Simulation summary

With DD-PBE0, we obtain for NaRb₂TlF₆ [R3̄, No. 148] a calculated smallest direct gap of 8.768 eV. With rev-vdW-DF2, we obtain for Co₂Al₂PbSi [Imma, No. 74] a magnetic moment of 0.16 μB per atom. Calculations on Pb3Se2Te [C2/c] with r²SCAN yield a formation energy of -0.61 eV per atom. With r2SCAN+rVV10, we obtain for MnS2 [R-3m] (remark: without LO-TO splitting) a highest zone-center phonon of 386 cm⁻¹. When MnS2 (pyrite, Pa-3) is measured, the highest zone-centre phonon is 480 cm⁻¹ (powder, Raman scattering in diamond anvil cell). With r²SCAN, we obtain for V₂AgPd₅ [I4/mmm, No. 139] (remark: not the ground state) a density of 10.29 g/cm³, a mean distance to the nearest neighbour of 2.751 Å, a lattice constant a of 5.595 Å, a lattice constant c of 7.646 Å and a mean distance from the Ag site to its 12 nearest neighbours of 2.766 Å. With PBEsol, we obtain for K3RbAg2Sb2 [Pm] a bulk modulus of 19 GPa. With BEEF-vdW, we obtain for Y₄PdZn₂Al [R3̄m, No. 166] (remark: doubtful: it includes the strain energy of another functional's geometry) a formation energy of -0.52 eV per atom. Calculations on Zn₂SeTe [R3m, No. 160] with r²SCAN yield a calculated band gap of 1.04 eV. Experiment gives ZnSe0.5Te0.5 (alloy, F-43m) a band gap of 2.3 eV. With HSE06, we obtain for Zr₅Zn [P6̄2m, No. 189] (under +1.5% shear between [11̄00] and [112̄0]) a lowest optical phonon at the zone centre (negative if imaginary) of 64.95 cm⁻¹. With PBEsol, we obtain for KLuO₂ [P6₃/mmc, No. 194] an electron effective mass of 0.39 electron masses. With SevenNet-l3i5 (machine-learned potential), we obtain for gamma-TiCu [P4/nmm] (+3% biaxial strain in the (110) plane) (remark: without LO-TO splitting) a highest zone-center phonon of 277 cm⁻¹. With PBEsol+DMFT, we obtain for Mn₂WCo₃Pt₃Ni₃ [P1̄, No. 2] a largest lasting moment of a d shell in the paramagnet of 3.718 μB and a largest instantaneous moment of a d shell of 3.850 μB. Calculations on Ag₂CdGeTe₂Se₂ [C2, No. 5] (+0.75% equibiaxial strain in (100)) with r²SCAN yield an energy relative to the unstrained cell of 0.423 meV/atom and a mean in-plane stress, positive in tension of 0.306 GPa. Calculations on Nb₆SnIr [Pm3̄, No. 200] with SCAN yield a formation energy of -0.37 eV per atom. Calculations on MgHg2S3 [Cc] (+2.4% uniaxial strain along [010]) with PBEsol yield a calculated smallest direct gap of 0.549 eV. Calculations on TaRh₃ [P6₃/mmc, No. 194] (constrained to the WRh₃ lattice) with r²SCAN yield a calculated band gap of 0.00 eV. Calculations on CsMg2GaSe4 [I-42m] with r²SCAN yield a formation energy of -1.16 eV per atom. Calculations on half-Heusler TiIrSb [F-43m] with MGGAC yield a hole mass (harmonic mean over directions) of 0.594 m_e. With PET-OMat-S+D3(BJ) (machine-learned potential), we obtain for Cd₃SeS₂ [Cmc2₁, No. 36] a volume of 26.3 Å³ per atom. With MACE-MPA-0 (machine-learned potential), we obtain for AuBO₂ [Fmmm, No. 69] (remark: without LO-TO splitting) a highest zone-center phonon of 1066 cm⁻¹. Calculations on SrCdSn₂O₆ [R3, No. 146] with HSE06+BSE yield a refractive index at 589 nm with excitons of 2.095. Calculations on LiY2AuO2Te2 [P-4m2] (+2.4% uniaxial strain along [100]) with r²SCAN (remark: without LO-TO splitting) yield a highest zone-center phonon of 467 cm⁻¹. With PET-OMAD-S (machine-learned potential), we obtain for Mn [R-3m] (+1% biaxial strain in the (0001) plane) an energy relative to the unstrained cell of 3.527 meV/atom and a mean in-plane stress, positive in tension of 5.145 GPa. With PET-OMat-S (machine-learned potential), we obtain for Cu2P [Fm-3m] a shear modulus (Hill average) of 50.61 GPa, a Young's modulus (Hill average) of 132.4 GPa, an elastic constant C11 of 169.8 GPa, an elastic constant C12 of 87.74 GPa, an elastic constant C44 of 58.24 GPa and a Poisson's ratio (Hill average) of 0.308. Calculations on Si₂SeS₂ [Cc, No. 9] with PBEsol yield a hole mass (harmonic mean over directions) of 1.041 m_e. With r²SCAN, we obtain for Ga4SnSb2Te [I-42m] a volume of 29.4 Å³ per atom. With rSCAN, we obtain for B8 beryllium telluride a volume of 19.4 Å³ per atom. Calculations on AuNi₂Zn [I4̄m2, No. 119] with PET-OMat-S (machine-learned potential) yield a shear modulus (Hill average) of 44.12 GPa, a Young's modulus (Hill average) of 120.9 GPa, an elastic constant C11 of 189.5 GPa, an elastic constant C12 of 140.1 GPa, an elastic constant C13 of 136.2 GPa and an elastic constant C33 of 187.3 GPa. Calculations on NiAs-type magnesium selenide [P6₃/mmc, No. 194] with PBEsol on HSE06 bands + spin-orbit coupling yield an electron mobility at 300 K (mean over directions) of 126.2 cm²/(V s), an electron mobility at 300 K (in the basal plane) of 115.4 cm²/(V s), an electron mobility at 300 K (along c) of 147.9 cm²/(V s), a hole mobility at 300 K (mean over directions) of 19.94 cm²/(V s), a hole mobility at 300 K (in the basal plane) of 24.68 cm²/(V s) and a hole mobility at 300 K (along c) of 10.45 cm²/(V s). Calculations on orthorhombic beryllium silicon nitride with SevenNet-0 (machine-learned potential) (remark: without LO-TO splitting) yield a highest zone-center phonon of 885 cm⁻¹. Calculations on Mn2As [P4/nmm] with PBEsol+DMFT yield a largest lasting moment of a d shell in the paramagnet of 3.658 μB and a largest instantaneous moment of a d shell of 3.786 μB. With LDA, we obtain for ScIn2N3 [Immm] (remark: doubtful: it includes the strain energy of another functional's geometry) a formation energy of -0.72 eV per atom.